Computed values

Within GGA-PBEsol, CO₂ (Cc, #9) is found to have a static dielectric constant κ of 7.1. In the lab, CO2 (Pa-3) shows a static permittivity of 2.12 (polycrystal, 96% dense, time-domain reflectometry).
VS2 (P63mc) was studied in DFT-LDA (remark: doubtful), where its softest optical mode frequency at q = 0 (negative if unstable) equals 41.29 cm⁻¹.
Au2AgIn2Sn (P-4m2) (-2.25% biaxial strain in the (001) plane) was studied in r²SCAN, where its atomic volume equals 23.0 A^3/atom.
Cd₃Hg₂MgTe₆ (P3m1, #156) was studied in HSE, where its computed E_g^dir equals 0.869 eV.
Within mTASK, GaHf₂Pt₂Sb (I-42d, #122) is found to have a hole effective mass (harmonic mean over directions) of 0.338 m_e.
Within LAK, Au₂Pd₃Zr (Cmmm, #65) ((001) in-plane biaxial strain of +1%) is found to have a near-Fermi-level density of states (DOS, window half-width ≈ 0.2 eV) of 0.317 states/eV per atom.
BaPtTe (P6₃/mmc, #194) was studied in PET-OMAD-S (machine-learned potential) (remark: without LO-TO splitting), where its highest Γ-point phonon frequency equals 153 cm⁻¹.
AlCo₂Fe₂ (R-3m, #166) was studied in r²SCAN+rVV10, where its near-Fermi-level density of states (DOS, window half-width ≈ 0.2 eV) equals 0.422 states/eV per atom, its spin polarization near E_F equals -26.32 % and its largest local magnetic moment (spin contribution) equals 2.840 μ_B.
Within r²SCAN, YRh2Sn (I4/mmm) (+4.5% shear strain between [110] and [001]) is found to have a near-Fermi-level density of states (DOS, window half-width ≈ 0.2 eV) of 0.376 states/eV per atom, a Fermi velocity averaged over the Fermi surface of 5.650 10⁵ m/s, an E_strained − E_unstrained of 7.584 meV atom⁻¹ and a shear stress τ of 2.988 GPa.
CdMgPd₂ (Fm-3m, #225) (keeping the MgPd₂Cu lattice) was studied in GGA-PBEsol, where its near-Fermi-level density of states (DOS, window half-width ≈ 0.2 eV) equals 0.379 states/eV per atom, its Fermi velocity averaged over the Fermi surface equals 8.041 10⁵ m/s, its unscreened plasma energy averaged over polarisation directions equals 7.572 eV and its mean ρ_0 × λ over crystal directions equals 8.238 10⁻¹⁶ Ω m².
Within EAM (force field), Mo3Cu (P2/m) is found to have a softest optical mode frequency at q = 0 (negative if unstable) of 122.9 cm⁻¹.
IrMnTe₄ (P2/m, #10) was studied in r²SCAN+SOC, where its magnetization M equals 0.51 μB/atom.
BTiZn (P-3m1, #164) was studied in GGA-PBEsol (remark: without LO-TO splitting), where its highest Γ-point phonon frequency equals 977 cm⁻¹.
Ba2RuRhGe2 (P-4m2) (-1% uniaxial strain along [100]) was studied in GGA-PBEsol, where its atomic volume equals 25.5 A^3/atom.
Within r²SCAN, Pb₂SSe₂Sn (P-3m1, #164) ((10-10) in-plane biaxial strain of +1%) is found to have a softest optical mode frequency at q = 0 (negative if unstable) of -40.47 cm⁻¹.
Within PET-OMat-S+D3(BJ) (machine-learned potential), Hg₆S₅Se (C222, #21) (remark: without LO-TO splitting) is found to have a highest Γ-point phonon frequency of 270 cm⁻¹.